| Formula | Symmetry | Case | measured | Functional | Remark | Result |
|---|---|---|---|---|---|---|
| CoPdGeSi(100) slab | P2₁ | slab thickness = 14.1 Å | - | PBEsol | - | calculated band-gap energy 0.00 eV |
| IrCoGeSi | P21 | (100) surface, 13.8 Å film | - | MACE-MPA-0 (machine-learned potential) | - | γ_surf 1.43 J/m2 |
| Mo-Ag compound MoAg | P2₁/m | (010)-oriented surface, slab thickness = 8.2 Å | - | PBEsol | - | electronic DOS in a window of about ±0.2 eV centered on the Fermi energy 0.605 states/eV per atom |
| ZnSiN₂ (zinc silicon nitride) | P3m1 | - | - | r2SCAN+D3(BJ) | - | directional harmonic mean hole mass ⟨1/m_h*⟩⁻¹ 0.758 m_e |
| yttrium orthoaluminate perovskite(100) slab | - | slab thickness = 5.3 Å | - | PW91 | - | electron affinity (EA) 2.33 eV |
| scandium indium aluminum nitride (ScInAlN₃) | P3m1 | - | - | PET-MAD-S 1.6 (machine-learned potential) | - | G_VRH 134.1 GPa; VRH-averaged elastic modulus E 333.6 GPa; elastic tensor component C11 418.1 GPa; elastic tensor component C12 138.9 GPa; elastic tensor component C13 94.93 GPa; elastic tensor component C33 461.4 GPa |
| Ge₂Si₅C | Pmm2 | neutral V_Si (site 2 of 3), supercell of 32 atoms | - | PBE+D3(BJ) | - | electronic DOS in a window of about ±0.4 eV centered on the Fermi energy 0.095 states/eV per atom |
| TiSSe | P3m1 | ultrathin sheet, 2-layer slab | - | PBE+D3(BJ) | - | electronic DOS in a window of about ±0.2 eV centered on the Fermi energy 0.239 states/eV per atom |
| defect chalcopyrite zinc aluminum selenide | - | - | band gap 3.52 eV (at 13 K, by optical spectroscopy, on a single crystal) | r2SCAN | - | calculated band-gap energy 2.87 eV |
| NbO (niobium monoxide) | Pm-3m | (110)-oriented surface, slab thickness = 16.8 Å | - | PBEsol | - | mean nearest-neighbour distance 2.072 Å; film thickness measured between the outermost atomic centers 14.88 Å; minimum interatomic distance 2.021 Å |
| hafnium tin oxide (HfSnO₄) | I4₁/amd | - | - | PBE | - | highest Γ-point phonon frequency of the simulation cell 813.5 cm⁻¹ |
| Ge (germanium) | I4/mmm | (100)-oriented surface, 10.3-Å-thick slab passivated with hydrogen | - | PBE | - | VBM depth below vacuum 4.47 eV |
| CuPt-ordered GaP₀.₅As₀.₅ | - | neutral V_Ga (next to 3 As and 1 P), supercell of 28 atoms | - | PBE | - | average outward relaxation of the first-neighbor shell around the defect -0.268 Å; max. displacement of host atoms 0.328 Å |
| Sn4TeS3Se4 | P3m1 | - | - | r2SCAN | - | directional harmonic mean hole mass ⟨1/m_h*⟩⁻¹ 0.648 m_e |
| orthorhombic germanium monoselenide | - | ultrathin sheet, 4-layer slab | - | r2SCAN+rVV10 | doubtful | m_e* 0.17 m_e |
| cesium lanthanum zinc telluride (CsLaZnTe₃) | Cmcm | - | volume 37.97 Å³/atom (153 K, diffraction) | PET-MAD-S 1.6 (machine-learned potential) | - | V/N 39.5 Å³/atom |